Formula  Space group  System  measured  Method  Remark  Calculated band gap [eV]
Ti2SnO6  C222  -  -  HSE06  -  5.06
N4NbTi2V  C2/m  +0.8% (100) biaxial strain  -  PBEsol  -  0.00
trigonal selenium  P3121  +1% uniaxial deformation along [11-20]  unstrained Se (P3121): band gap 1.89 eV (300 K)  HSE06@PBE  -  1.54
GeN8Si5  R-3m  external pressure of 3 GPa  -  r2SCAN+rVV10  -  2.94
BrCl3Na4  I4/mmm  -  -  PBEsol+D3(BJ)  -  4.52
MgZnSn2O6  R3  -  -  RPBE+D3  -  2.12
GeSi2N4  Imma  -  -  LDA  -  1.78
FeMnNiPt  Pmmm  +0.8% uniaxial deformation along [100]  -  r²SCAN  -  0.00
BiSbTe3  R3m  -1.5% (0001) biaxial strain  -  LDA  doubtful: the gap is so narrow that the bands may be crossed or inverted  0.10
Zn7S4Se3  R3m  -  -  PW91  -  1.41
wolframite-type magnesium tungstate  P2/c  -1% (010) biaxial strain  unstrained MgWO4 (wolframite, P2/c): band gap 4.06 eV (direct, optical absorption)  r²SCAN  -  3.72
ferroelectric lithium niobate  -  initial structure: R3c  optical gap 3.83 eV (optical absorption)  WC  -  3.49